PBEsol run on Ti₂ZrSnO₈ (P422) (remark: doubtful) finished: harmonic average of the effective mass of holes over crystal directions = 1.833 m0
PBEsol run on CoFe₇ (Pmmm) finished: volumetric mass density = 8.561 g/cm³, avg. NN distance rNN = 2.417 Å, unit-cell edge length a = 2.790 Å, unit-cell parameter b = 3.948 Å, cell length c = 7.922 Å, mean Co-site bond distance (CN = 14) = 2.579 Å
MACE-MPA-0 (machine-learned potential) run on GaRu₈ (I4/mmm) finished: ΔHf = 0.04 eV atom⁻¹
LAK run on ordered Hf₀.₂₅Ti₀.₇₅O₂ (C222) finished: theoretical band gap = 2.83 eV
GW (G0W0 from r2SCAN) run on HfCd₆O₈ (Fm-3m), at 2 GPa finished: theoretical band gap = 1.31 eV
r2SCAN run on Mo₇W₅ (P2/m), +2% biaxial strain in the (001) plane, other dimensions held (remark: doubtful) finished: index of refraction n for 589 nm light = 3.888
MACE-MPA-0 (machine-learned potential) run on In₄GeS₃ (I4/mmm) finished: ΔHf = -0.32 eV atom⁻¹
HSE06 run on palmierite-type V₂Sr₃O₈, +3% biaxial strain in the (0001) plane finished: volume = 14.8 A^3/atom [measured: unstrained V2Sr3O8 (R-3m): volume = 14.10 Å³/atom (diffraction)]
r2SCAN+rVV10 run on TiSnZrS6 (P-31c) finished: volume = 21.9 A^3/atom
LDA run on TlSrBa₂O (P4/mmm) finished: ΔHf = -1.56 eV atom⁻¹
r2SCAN run on AuAgLa₄Si₄ (Cm) finished: theoretical band gap = 0.00 eV
rev-vdW-DF2 run on Mg₂Ge₅ZnO₈ (P4mm) (remark: doubtful: the gap is so narrow that the bands may be crossed or inverted) finished: theoretical band gap = 0.09 eV
MACE-MPA-0 (machine-learned potential) run on ZnCuCoSr (R3m) finished: lowest zone-centre optic mode frequency (negative when imaginary) = 67.56 1/cm
rev-vdW-DF2+SOC run on VHf₃S₈ (R-3m) (remark: doubtful) finished: net magnetic moment μ = 0.08 μB per atom
PBEsol run on Ag₅Ni (Cmmm) (remark: without LO-TO splitting) finished: highest optical phonon frequency at Γ = 195 1/cm
MACE-MPA-0 (machine-learned potential) run on Zr3PtNiCuAl3 (P-6) finished: elastic stiffness coefficient c44 = 76.94 GPa, ν_VRH = 0.332, polycrystalline longitudinal sound velocity = 5.158 km/s, shear sound speed (polycrystalline) = 2.588 km/s, Debye temperature (elastic) = 337.0 K
PET-OMat-S (machine-learned potential) run on Pd₃Y₂Mg (P4/mmm) finished: elastic stiffness coefficient c44 = 32.72 GPa, ν_VRH = 0.336, polycrystalline longitudinal sound velocity = 4.222 km/s, shear sound speed (polycrystalline) = 2.099 km/s, Debye temperature (elastic) = 258.4 K
PBEsol run on InPd₃ (Pm-3m) finished: elastic stiffness coefficient c44 = 77.19 GPa, ν_VRH = 0.371, polycrystalline longitudinal sound velocity = 4.546 km/s, shear sound speed (polycrystalline) = 2.056 km/s, Debye temperature (elastic) = 275.9 K
r2SCAN run on PbFCl-type GdOCl finished: ΔHf = -3.40 eV atom⁻¹ [measured: formation enthalpy = -981.5 kJ/mol, or -3.391 eV/atom (solution calorimetry in 1.000 N HCl)]
BEEF-vdW run on Zr2TiVS8 (P-3m1), at 1 GPa finished: net magnetic moment μ = 0.08 μB per atom
WC run on AlFeMn (I4mm) finished: net magnetic moment μ = 0.06 μB per atom
M06-SX run on Cd₂Pb₄TeSSe₄ (C2), +0.8% biaxial strain in the (100) plane finished: theoretical minimum vertical band gap = 1.353 eV
PET-OMAD-S (machine-learned potential) run on AlY₄As₅ (I4/m) finished: shear modulus (VRH average) = 41.50 GPa, Young's modulus E in the Hill approximation = 105.6 GPa, elastic stiffness coefficient c11 = 152.7 GPa, elastic stiffness coefficient c12 = 49.71 GPa, elastic stiffness coefficient c13 = 27.23 GPa, elastic stiffness coefficient c33 = 181.5 GPa
HSE06 run on Hg₂Cd₂SeTe₃ (Fmm2) finished: theoretical band gap = 0.61 eV
B3LYP run on C₇H₅Br₂NO₂ (P-1), at 1.5 GPa finished: theoretical minimum vertical band gap = 4.161 eV
HSE06 run on GeHfO₄ (Amm2) finished: theoretical minimum vertical band gap = 6.122 eV
PET-OMAD-S (machine-learned potential) run on InTi₂Si (P4/mmm) finished: ΔHf = -0.44 eV atom⁻¹
optB88-vdW run on Fe6In2SnSb (P-6m2), no spin (remark: doubtful: it includes the strain energy of another functional's geometry) finished: energy relative to the ferromagnetically initialized state = 443.2 meV per Fe atom
r2SCAN+D3(BJ)-ATM run on SiH₃F₂NOS (P-1), at 0.5 GPa finished: theoretical band gap = 6.09 eV
PBEsol run on Al₅InP₃Sb₃ (P3m1) finished: ΔHf = -0.21 eV atom⁻¹
PET-MAD-S 1.6+D3(BJ) (machine-learned potential) run on urea phase IV (CH₄N₂O), at 2 GPa finished: lowest zone-centre optic mode frequency (negative when imaginary) = 56.90 1/cm
PBEsol run on SrBa₂I₆ (P-62m), -0.8% uniaxial strain along [11-20] finished: volume = 38.4 A^3/atom